Crystal & Space group & Method & Result & expt. \\
\hline
YTaCo$_4$B$_4$ & P4/mmm & r²SCAN & average volume per atom 11 Å^3/atom & - \\
MgHg$_2$ZnSe$_4$ & I-4 & Boltzmann equation in r²SCAN+rVV10 & relative coherence contribution to the lattice thermal conductivity at 300 K (BTE, r2SCAN) 18.38 %; κ$_{lat}$ anisotropy (most conductive over least conductive direction) at T = 300 K in r2SCAN with a dispersion correction 1.15; minimum over directions of the lattice thermal conductivity (LTC) at 300 K using r²SCAN with a dispersion correction 0.58 W/m·K; mean phonon Γ/ω (r2SCAN+vdW, 300 K) 5.7 %; average κ$_L$ at 300 K (BTE, r2SCAN) 0.60 W/m·K & - \\
Zn$_2$Si$_2$As$_3$P & C2 & r²SCAN+rVV10 & lattice contribution to the thermal conductivity at 300 K, maximized over direction (Boltzmann equation, r2SCAN functional) 22.82 W/m·K & - \\
Ho6WO12 & R-3 & HSE & average volume per atom 13 Å^3/atom & volume = 13.48 Å³/atom (diffraction) \\